Calculated properties

CaCr2PAs (No. 107) by MACE-MPA-0 (machine-learned potential) (remark: doubtful: it relaxed to a cell whose proportions differ from the given one's by over 8%) → volume 17.4 Å³ per atom
GePbCSn (No. 156), +3% biaxial strain in the (0001) plane, other dimensions held by PBEsol (remark: doubtful) → density of states within about 0.2 eV of the Fermi level 0.252 states/eV per atom, mean Fermi velocity 3.513 10⁵ m/s
Li2PdBr4 (No. 123) by LDA → theoretical band gap 0.39 eV
wurtzite GaAs (No. 186) by r2SCAN → volume 22.9 Å³ per atom [observed: GaAs (F-43m): volume 22.59 Å³/atom (diffraction)]
ordered In0.75Ga0.25P (No. 160) by CHGNet 0.3.0+D3(BJ) (machine-learned potential) → volume 23.6 Å³ per atom
Tl2LaLuS4 (C2/m) by HSE06@PBE → theoretical band gap 2.42 eV
Au2Ga2SSe3 (No. 156) by PBE+D3(BJ) → density 6.912 g/cm³, mean distance to the nearest neighbour 2.492 Å, lattice constant a 4.197 Å, lattice constant c 12.64 Å, mean distance from the Au site to its 4 nearest neighbours 2.450 Å
RbLaSn2O6 (P4/mmm), +1.5% biaxial strain in the (100) plane, other dimensions held by HSE06@PBE → theoretical band gap 2.57 eV